Computed values

According to MACE-MPA-0 (machine-learned potential), CeSn3 [Pm-3m] has a volume of 26.1 Å³/atom. In the lab, it shows a volume of 26.14 Å³/atom (diffraction).
According to r2SCAN, ordered Cd₀.₇₅Hg₀.₂₅Te [P-43m] has a volume of 35.3 Å³/atom.
According to rev-vdW-DF2, NbWMo₂S₈ (niobium tungsten molybdenum sulfide) [Pmm2] has a volume of 18.4 Å³/atom.
At the PBEsol level, AuCu intermetallic [Pmmn] shows a volume of 14.5 Å³/atom. Measurements on AuCu (P4/mmm) find a volume of 14.39 Å³/atom (diffraction).
At the r2SCAN level, cubic YSn₃ shows a volume of 25.9 Å³/atom.
At the MACE-MPA-0 (machine-learned potential) level, ilmenite-type LiNbO3 [R-3] shows a volume of 11.7 Å³/atom. In experiments on it, the volume is 11.26 Å³/atom (diffraction).
According to PBE, Fe2PtPd [P4/mmm] has a volume of 13.9 Å³/atom.
According to MACE-MPA-0 (machine-learned potential), ZrSn₂GeO₈ [I-4] has a volume of 11.3 Å³/atom.
According to PBEsol, ilmenite sodium antimonate has a volume of 13.2 Å³/atom. Experimentally, NaSbO3 (R-3) has a volume of 12.92 Å³/atom (diffraction).
At the PET-OMat-S (machine-learned potential) level, MnPBr [Pca2₁] (remark: not the ground state) shows a volume of 16.7 Å³/atom.
At the Stillinger-Weber (force field) level, Cd₂HgSTe₂ [Imm2] shows a volume of 30.7 Å³/atom.
According to MACE-MPA-0+D3(BJ) (machine-learned potential), α-Al2O3 [R-3c] has a volume of 8.6 Å³/atom. Experimentally, it has a volume of 8.50 Å³/atom (diffraction).
At the PBE level, C40 tantalum disilicide [P6₂22] shows a volume of 14.7 Å³/atom. Measurements on TaSi2 (P6222) find a volume of 14.47 Å³/atom (diffraction).
At the PBE level, CdZnGeS₄ [Imma] shows a volume of 20.9 Å³/atom.
At the vdW-DF-cx level, ordered Ti₀.₅Zr₀.₅O₂ [I-4m2] shows a volume of 12.9 Å³/atom.
At the SevenNet-0 (machine-learned potential) level, TaW intermetallic [Cmmm] shows a volume of 17.1 Å³/atom.
According to EAM (force field), Ta2WMo2 [C2/m] has a volume of 16.5 Å³/atom.
At the PBEsol level, NaBiS2 [R-3m] shows a volume of 23.5 Å³/atom.
At the PET-OMAD-S (machine-learned potential) level, InGaNAs [P3m1] shows a volume of 18.9 Å³/atom.
At the LDA level, Si₇C [R3] shows a volume of 15.3 Å³/atom.
According to PET-OMAD-S (machine-learned potential), ordered MgTe₀.₅Se₀.₅ [R-3m] has a volume of 22.9 Å³/atom.
At the PW91 level, BaMoAsPO₈ [Cm] shows a volume of 15.0 Å³/atom.
At the PBEsol level, BaSr₂O₃ (barium strontium oxide) [P-3m1] shows a volume of 18.2 Å³/atom.
At the PET-MAD-S 1.6 (machine-learned potential) level, TiCu intermetallic [P-6m2] shows a volume of 14.0 Å³/atom. Experimentally, TiCu (P4/mmm) has a volume of 14.08 Å³/atom (diffraction).
At the LDA level, Ni₃Sn₄ intermetallic [C2/m] shows a volume of 17.0 Å³/atom. In experiments on Ni3Sn4 (C2/m), the volume is 17.86 Å³/atom (diffraction).
According to SevenNet-0 (machine-learned potential), Mg₂Cd intermetallic [Cmcm] has a volume of 21.9 Å³/atom.
According to PBE, WAu₃ intermetallic [Fm-3m] has a volume of 17.3 Å³/atom.
At the PBEsol level, InAl₂SbAs₂ [Imm2] shows a volume of 26.4 Å³/atom.
At the PET-MAD-S 1.6+D3(BJ) (machine-learned potential) level, HfZrBr₇Cl [P1] shows a volume of 31.7 Å³/atom.
According to SevenNet-0 (machine-learned potential), NaLiNb₂O₆ (sodium lithium niobium oxide) [R3] has a volume of 12.6 Å³/atom.
According to PBEsol, lanthanum niobate [I4₁/a] has a volume of 13.8 Å³/atom. In the lab, LaNbO4 (C2/c) shows a volume of 13.95 Å³/atom (diffraction).
At the SevenNet-l3i5+D3(BJ) (machine-learned potential) level, Hf₂PS₂Cl [Pm] shows a volume of 22.0 Å³/atom.